Calculations on CuPd2Zr3 [No. 65] with DFT-LDA yield a density of states within about 0.2 eV of the Fermi level of 1.078 states/eV per atom.
With optB86b-vdW, we obtain for SiO2 (silica) [No. 14] a hole mass (harmonic mean over directions) of 3.321 m_e.
Calculations on Nb7Ni6 [No. 166] (+2% [1-100] uniaxial strain, lateral dimensions fixed) with r²SCAN yield a mean distance to the nearest neighbour of 2.561 Å, a shortest distance from Nb to its first shell of neighbours of 2.552 Å and a longest distance from Nb to its first shell of neighbours of 3.195 Å.
With rSCAN, we obtain for NaLiZnS2 [P3m1] (+1.5% biaxial strain in the (0001) plane, other dimensions held) a mean electron effective mass of 0.23 m_e.
Calculations on CdCu2Se4Ti [No. 25] with r2SCANh yield a calculated band gap of 1.0 eV.
With PET-OMAD-S+D3(BJ) (machine-learned potential), we obtain for C20H8N2S4 [No. 4] (under 6 GPa pressure) a lowest optical phonon at the zone centre (negative if imaginary) of 31.74 cm⁻¹.
Calculations on 2H delafossite copper aluminum oxide (biaxial ε∥ = +0.5%, (10-10) plane) with AM05 yield a volume of 10 Å³/atom. Measurements on unstrained CuAlO2 (P63/mmc) find a volume of 9.99 Å³/atom (diffraction).
Calculations on MgTe2Zn [No. 6] with r²SCAN yield a calculated smallest direct gap of 2.129 eV.
With TM, we obtain for Cu2GeMgTe4 [No. 38] a density of states within about 0.4 eV of the Fermi level of 0.394 states/eV per atom.
Calculations on Al5GaNi6 [No. 65] with HSE yield a calculated band gap of 0.0 eV.
With PET-OMat-S+D3(BJ) (machine-learned potential), we obtain for Hg3Te5Zn2 [No. 119] a bulk modulus of 42 GPa.
With r²SCAN, we obtain for LaMg2O6Ta [No. 146] an elastic Debye temperature of 471.0 K.